Calculated properties

We ran GGA-PBEsol on Nb3W2Mo3 intermetallic in Immm (remark: without LO-TO splitting) and found that its highest optical phonon frequency at Γ is 265 cm-1.

We ran r2SCAN meta-GGA on anti-CdI2-type Ta2C (remark: doubtful: two programs disagree under PBEsol) and found that its optical reflectivity at a wavelength of 589 nm is 51.68 %, its absorption index k at 589 nm is 2.944 and its absorption index k at 193 nm is 2.212.

When Al5Ga3PAs7 in Pm ([001] axis strained uniaxially by +0.8%) is calculated with r2SCAN meta-GGA, the calculated minimum direct band gap is 1.481 eV.

When MnNi5Ga4 in P4/mmm is calculated with HSE06 hybrid DFT (remark: doubtful), the formation energy per atom is -0.4 eV atom⁻¹.

When Nb2PtCo3 in R-3m is calculated with MACE-MPA-0 (machine-learned potential), the average volume per atom is 14 A^3/atom.

When yttrium iron cobalt germanide (Y2FeCoGe4) in C2 (C2-ordered) is calculated with r2SCAN meta-GGA, the average volume per atom is 18 A^3/atom.

We ran DFT-LDA on cubic Laves phase Co2Sc (spin polarisation off) and found that its mean density of states in a window of roughly ±0.2 eV centred on EF is 1.233 states/eV per atom.

We ran PBEsol+DMFT on Ni3Cu2 intermetallic in R-3m and found that its calculated E_gap is 0.0 eV.

We ran GGA-PBEsol on iron nitride (Fe4N3) in I4/mmm (ferromagnetic (100) planes stacked antiferromagnetically) and found that its total magnetic moment per atom is 0.0 μ_B/atom.

When LaSeBr in Pnma (keeping the LaSeCl lattice) is calculated with MVS, the calculated minimum direct band gap is 1.636 eV.

When Ti5Cu6Al intermetallic in Immm (+0.8% (010) biaxial strain) is calculated with GGA-PBEsol, the total magnetic moment per atom is 0.3 μ_B/atom.

When BaBi2 in C2/m is calculated with HSE06 hybrid DFT, the calculated E_gap is 0.0 eV.

We ran PET-OMat-S (machine-learned potential) on MoCd6 intermetallic in Fm-3m and found that its formation energy per atom is 0.1 eV atom⁻¹.

When C6H7NTe3 in P21/m is calculated with rVV10 (remark: doubtful: the gap is so narrow that the bands may be crossed or inverted), the calculated minimum direct band gap is 0.147 eV.

When niobium cobalt nickel silicide (Nb2CoNiSi2) in R-3m is calculated with r2SCAN meta-GGA, the mean density of states in a window of roughly ±0.2 eV centred on EF is 0.749 states/eV per atom.

When Ni5Cu3 intermetallic in Cmmm is calculated with GAM, the total magnetic moment per atom is 0.3 μ_B/atom.

When Au2CuZn intermetallic in P4/mmm is calculated with r2SCAN meta-GGA, the ρ_calc is 14.40 g/cm^3, the avg. NN distance rNN is 2.688 angstrom, the unit cell dimension a is 3.107 angstrom, the c is 6.243 angstrom and the average distance from the Cu site to its 12 nearest neighbors is 2.823 angstrom.

When B5N2Sb3 in Cm is calculated with r2SCAN meta-GGA, the mean radius of the first coordination shell around the boron site is 1.934 angstrom.

We ran HSE06 hybrid DFT on titanium tin platinum sulfide (TiSn2PtS8) in Cm (under an applied pressure of 1 GPa) and found that its calculated E_gap is 0.4 eV.

We ran HLE17 on Bi2GaS4I in C2/m (on the lattice of Bi2InS4I) and found that its electron band mass is 0.52 m0.

When ZrPb intermetallic in Cmcm is calculated with TM, the mean density of states in a window of roughly ±0.2 eV centred on EF is 0.573 states/eV per atom and the mean Fermi velocity ⟨vF⟩ is 3.152 10⁵ m/s.

We ran HSE06+D3(BJ) on V3SnS5Te3 in P3m1 and found that its calculated E_gap is 0.0 eV.

When Ge3Si2C in Cm is calculated with r2SCAN meta-GGA, the average volume per atom is 18 A^3/atom.

When tantalum sulfide (TaS2) in Fmm2 (relaxed from Cmm2) is calculated with PET-OMat-S (machine-learned potential) (remark: doubtful: it includes the strain energy of another functional's geometry), the formation energy per atom is -1.0 eV atom⁻¹. In the lab, TaS2 (phase not stated) shows a formation enthalpy of -84.6 kcal/mol (298 K).

We ran GGA-PBEsol on magnesium cadmium zinc sulfide (Mg3Cd2ZnS6) in P-4m2 and found that its direction-averaged hole mass mh (harmonic mean) is 0.509 m0.

When C10H5ClF2N2OS in P-1 is calculated with HSE06+D3(BJ), the calculated E_gap is 3.7 eV.

When SrLi2GeSe4 in I-42m (under an applied pressure of 1.5 GPa) is calculated with DFT-LDA, the average volume per atom is 22 A^3/atom.

When MnSb2O6 in P-31m is calculated with GGA-PBEsol, the maximum local spin moment is 4.478 μB. In the lab, MnSb2O6 (P321) shows an ordered moment of 4.12 μB (for Mn, 6 K, neutron powder diffraction).

When LaTeF in P4/nmm is calculated with GGA-PBEsol, the average volume per atom is 23 A^3/atom.

We ran HSE06+D3(BJ) on magnesium vanadium iodide (MgVI4) in C2/m (ferromagnetic alignment) and found that its total magnetic moment per atom is 0.5 μ_B/atom.

When PtAu4Cu3 intermetallic in Pmmm is calculated with vdW-DF-cx, the calculated E_gap is 0.0 eV.

We ran GGA-PBEsol on Cr2Ir intermetallic in Fd-3m (+0.5% (001) biaxial strain) and found that its average volume per atom is 12 A^3/atom.